Computed values

LaMnSi2(001) (Cmcm), 10.0-Å-thick slab / LDA / magnetic moment: 0.5 μ_B/atom
CoPtAl2(110) (P4/mmm), 6.4-Å-thick slab / PBE / magnetic moment: 0.1 μ_B/atom
FeCoB (Fmmm) / LDA / magnetic moment: 0.9 μ_B/atom
Co2AgCu(010) (Cm), 7.7-Å-thick slab / PW91 / magnetic moment: 0.8 μ_B/atom
CuAl2-type chromium diantimonide / LDA / magnetic moment: 0.6 μ_B/atom; vs measured: saturation moment per atom = 0.4 μB (saturation moment)
Pt2Ni, (0001) film, about 13 Å thick ({111} on the underlying cubic axes), with Rh for the outermost Pt / PBEsol (remark: doubtful) / magnetic moment: 0.7 μ_B/atom
cesium titanium trichloride (Pm-3m) / RPBE (remark: not the ground state) / magnetic moment: 0.4 μ_B/atom
TiIn (P-6m2) / PBEsol / magnetic moment: 0.2 μ_B/atom
O'3-sodium nickel oxide(100), 10.0-Å-thick slab / PBEsol / magnetic moment: 0.3 μ_B/atom
Fe2CoNi(110) (P4/mmm), 6.8-Å-thick slab / PBE / magnetic moment: 1.9 μ_B/atom
1T-chromium ditelluride (P-3m1) / rVV10 / magnetic moment: 0.8 μ_B/atom; vs measured: saturation moment per atom = 0.5667 μB
Cr2AlAs (P21), (100) surface, 14.0 Å film / PBEsol / magnetic moment: 0.3 μ_B/atom
NiAg (P-6m2), (11-20) surface, 5.4 Å film / PBEsol (remark: doubtful) / magnetic moment: 0.2 μ_B/atom
Fe2Mn(0001) (P-3m1), 6.0-Å-thick slab / PW91 (remark: not the ground state; doubtful) / magnetic moment: 0.0 μ_B/atom
rutile VO2 (P42/mnm), (100) surface, 4.6 Å film / LDA / magnetic moment: 0.3 μ_B/atom
Co2MnWP2 (Pmn21) / r2SCAN / magnetic moment: 0.8 μ_B/atom
chromium silicon telluride (R-3), 2D form, number of layers: 2 / rVV10 / magnetic moment: 0.6 μ_B/atom
MnCoSi (Pnma), (010) surface, 3.5 Å film / r2SCAN / magnetic moment: 1.6 μ_B/atom
CoAl2 (P-3m1) / PBE / magnetic moment: 0.5 μ_B/atom
CoPt2Cu (Pmmm) / revPBE / magnetic moment: 0.6 μ_B/atom
FeCo2 (Cmcm), (001) surface, 6.1 Å film / vdW-DF-cx / magnetic moment: 1.9 μ_B/atom
L12 PdNi3 (Pm-3m) / PBE / magnetic moment: 0.6 μ_B/atom; vs measured: Ni0.75Pd0.25 (alloy, Fm-3m): saturation moment per atom = 0.59 μB
V4GaS8(001) (F-43m), 4.8-Å-thick slab / WC / magnetic moment: 0.2 μ_B/atom
CsCuCl2Br(100) (Cmcm), 10.8-Å-thick slab / PBEsol (remark: doubtful) / magnetic moment: 0.2 μ_B/atom
NiAs-type chromium monotelluride / PBE / magnetic moment: 1.9 μ_B/atom; vs measured: saturation moment per atom = 1.065 μB (10 K, magnetisation against field)
MnVSi2 (P21), (100) surface, 4.6 Å film / LDA / magnetic moment: 0.0 μ_B/atom
Mo4GaS8(001) (F-43m), 14.5-Å-thick slab / HSE03 / magnetic moment: 0.1 μ_B/atom
Cs4MnCoS4 (I222) / PBEsol+U / magnetic moment: 0.8 μ_B/atom
fcc nickel / LDA / magnetic moment: 0.6 μ_B/atom; vs measured: saturation moment per atom = 0.6 μB (bulk value)
NaTiWO4 (P3m1), 2D form, number of layers: 2 / r²SCAN+D3(BJ) / magnetic moment: 0.1 μ_B/atom
GdLaO3(11-20) (P3m1), 5.7-Å-thick slab / PBEsol / magnetic moment: 1.4 μ_B/atom
MnFeCl4 (C2/m), 2D form, layer number N = 1 / rVV10 / magnetic moment: 1.5 μ_B/atom